Computed values

As measured, SrCu4As2 (R-3m) has a volume of 17.08 Å³/atom (diffraction). PET-OMat-S (machine-learned potential) predicts that SrCu4As2 (space group R-3m, rhombohedral) has a mean atomic volume of 17.2 Å^3/atom.
When Fe2O3 (R-3c) is measured, the volume is 10.06 Å³/atom (diffraction). GGA-PBE predicts that Fe2O3 (space group R-3c) has a mean atomic volume of 8.8 Å^3/atom.